Calculated properties

We ran PET-OMat-S (machine-learned potential) on Al4CuRu2 (I4/mmm) and found that its average volume per atom is 14.5 Å^3/atom.

When Pt6CaB2 (P6/mmm) (at 4.5 gigapascals) is calculated with DFT-PBEsol, the average volume per atom is 15.7 Å^3/atom.

We ran DFT-r2SCAN on RuW4Nb2Ta (R-3m) and found that its stiffness matrix element C33 is 426.6 GPa, its stiffness matrix element C44 is 122.6 GPa, its Poisson's ratio (Voigt–Reuss–Hill average) is 0.310, its polycrystalline longitudinal elastic wave velocity v_l is 5.224 km s⁻¹, its v_t (polycrystal) is 2.740 km s⁻¹ and its Debye temperature Θ_D from the average sound velocity is 359.6 K.

When unstrained NiGe (Pnma) is measured, the volume is 13.40 Å³/atom (diffraction). We ran PET-OMAD-S (machine-learned potential) on orthorhombic NiGe (Pnma) (-1.5% axial strain in the [001] direction) and found that its average volume per atom is 13.0 Å^3/atom.

When BaGe3S4 (Cmmm) is calculated with DFT-PBEsol, the frequency of the lowest Γ-point optical mode (negative values denote imaginary frequencies) is -177.0 cm⁻¹.

When In6C3N2 (R-3m) is calculated with MACE-MPA-0 (machine-learned potential), the shear modulus (VRH average) is 36.21 GPa, the Young's modulus E in the Hill approximation is 95.93 GPa, the stiffness matrix element C11 is 162.5 GPa, the stiffness matrix element C12 is 74.61 GPa, the stiffness matrix element C13 is 56.70 GPa and the stiffness matrix element C33 is 129.5 GPa.

We ran DFT-PBEsol on BiMg2KCsSb (Aem2) and found that its formation enthalpy is -0.54 eV per atom.

We ran DFT-PBEsol on Mn2Fe3Co2Pt (C2/m) (+2.4% uniaxial strain along [001]) and found that its lattice parameter a is 8.209 Å, its b lattice parameter is 5.696 Å, its lattice parameter c is 5.907 Å, its ρ is 10.19 g/cc, its average nearest-neighbor distance ⟨d_NN⟩ is 2.498 Å and its minimum distance from Mn to its nearest neighbors is 2.498 Å.

When PbTh (R-3m) is calculated with DFT-HSE06 (remark: doubtful: it includes the strain energy of another functional's geometry), the E − E(P4/mmm) is 141.6 meV per atom.

In experiments on MnCu2Sn (Fm-3m), the volume is 14.72 Å³/atom (diffraction). When MnCu2Sn (I4/mmm) is calculated with MACE-MPA-0 (machine-learned potential) (remark: not the ground state), the average volume per atom is 15.1 Å^3/atom.

When Ti4NbCo5 (P4/mmm) (at 8 GPa) is calculated with DFT-PBEsol (remark: doubtful), the net magnetization is 0.16 μB per atom.

We ran PET-OMat-S (machine-learned potential) on FeRhCaGe2 (I-4m2) and found that its bulk modulus K is 105 GPa.

When Ni3FeV2 (P4/mmm) (in the Mn2FeNi3 lattice) is calculated with PBEsol+DMFT, the maximum dynamically screened moment of a d shell in the paramagnetic state is 1.925 Bohr magnetons and the largest instantaneous d-shell moment m_inst is 2.425 Bohr magnetons.

We ran PET-OMAD-S+D3(BJ) (machine-learned potential) on Cd3BeTeS3 (Amm2) and found that its average volume per atom is 23.1 Å^3/atom.

We ran MACE-MPA-0 (machine-learned potential) on HfCo2NiSi5 (P3m1) and found that its stiffness matrix element C44 is 53.62 GPa, its Poisson's ratio (Voigt–Reuss–Hill average) is 0.345, its polycrystalline longitudinal elastic wave velocity v_l is 6.191 km s⁻¹, its v_t (polycrystal) is 3.012 km s⁻¹ and its Debye temperature Θ_D from the average sound velocity is 416.2 K.

When HgAgF5 (Immm) is calculated with WC, the density of states within about 0.2 eV of the Fermi energy is 0.383 states/eV per atom.

When GaNiPtPd (P4/nmm) is calculated with DFT-PBEsol, the formation enthalpy is -0.43 eV per atom.

We ran WC on Bi2TiHf3As2 (P3m1) and found that its density of states within about 0.4 eV of the Fermi energy is 0.374 states/eV per atom.

We ran MACE-MPA-0 (machine-learned potential) on Ag8NbMn3 (P3m1) (at 10 gigapascals) and found that its average volume per atom is 17.1 Å^3/atom.

When Fe2RuBi3O9 (P-3m1) is calculated with GAM, the density of states within about 0.4 eV of the Fermi energy is 0.323 states/eV per atom, the spin polarization near the Fermi level is -76.88 % and the highest spin magnetic moment among all atomic sites is 3.839 Bohr magnetons.

When FeCoNi4 (P21/m) is calculated with DFT-HSE06, the calculated VBM–CBM gap is 0.00 eV.

When Sn2CuAuNi8 (P3m1) is calculated with MACE-MPA-0 (machine-learned potential), the formation enthalpy is -0.03 eV per atom.

We ran PET-OMat-S (machine-learned potential) on Ga4CuRu5 (P4/mmm) and found that its formation enthalpy is -0.11 eV per atom.

When BiNi2SbAs2 (P2_1) is calculated with PET-OMat-S (machine-learned potential), the formation enthalpy is -0.13 eV per atom.